DFT results

δ-CsPbI3 in Pnma, #62 by rSCAN (remark: doubtful: it includes the strain energy of another functional's geometry) -> E_f -1.3 eV/atom [lab value: formation enthalpy -538.9 kJ/mol (solution calorimetry in DMSO)]